{"compound": "rhombohedral ordered PbTe0.5Se0.5", "space_group": "R-3m", "method": "HSE06", "calculated minimum direct energy gap [eV]": 0.94, "lab value": "PbTe0.5Se0.5 (alloy, Fm-3m): band gap = 0.3 eV (300 K, optical gap)"}
{"compound": "LiYbO2", "space_group": "I41/amd", "method": "HSE06", "calculated minimum direct energy gap [eV]": 5.11}
{"compound": "monoclinic PdSe2Cl6", "space_group": "C2/c", "method": "HSE06", "calculated minimum direct energy gap [eV]": 2.79}
{"compound": "CsNa2Au3Bi2", "space_group": "R-3m", "method": "r²SCAN+rVV10", "calculated minimum direct energy gap [eV]": 0.15}
{"compound": "schafarzikite-type NiSb2O4", "method": "r²SCAN+U", "calculated minimum direct energy gap [eV]": 2.44}
{"compound": "tetragonal TaAgRb2S4", "space_group": "I-4", "method": "HSEsol", "calculated minimum direct energy gap [eV]": 2.47, "calculated energy gap including spin-orbit interaction [eV]": 2.44, "calculated density [g cm⁻³]": 4.18, "E_hull (compound itself excluded from the hull) [meV/atom]": 77}
{"compound": "LuBiO3", "space_group": "R3c", "method": "HSE06", "calculated minimum direct energy gap [eV]": 4.44}
{"compound": "tetragonal potassium pentafluoroaluminate", "space_group": "P4/mmm", "method": "r²SCAN0", "calculated minimum direct energy gap [eV]": 10.07, "calculated density [g cm⁻³]": 2.62, "E_hull (compound itself excluded from the hull) [meV/atom]": 8, "lab value": "K2AlF5 (K2AlF5-2, orthorhombic Pbcn): density = 2.959 g/cm³ (single crystal, 293 K, X-ray density, single-crystal X-ray diffraction)"}
{"compound": "B9O", "space_group": "C2/m", "method": "HSE06", "calculated minimum direct energy gap [eV]": 3.46}
{"compound": "monoclinic AuRbSe3", "space_group": "C2/c", "method": "HSE06", "calculated minimum direct energy gap [eV]": 2.04}
{"compound": "triclinic WI2Cl4", "space_group": "P-1", "method": "HSEsol", "calculated minimum direct energy gap [eV]": 0.75, "calculated density [g cm⁻³]": 4.46, "E_hull (compound itself excluded from the hull) [meV/atom]": 72}
{"compound": "cubic HgRb3Cl5", "space_group": "Fm-3m", "method": "HSE06", "calculated minimum direct energy gap [eV]": 4.17}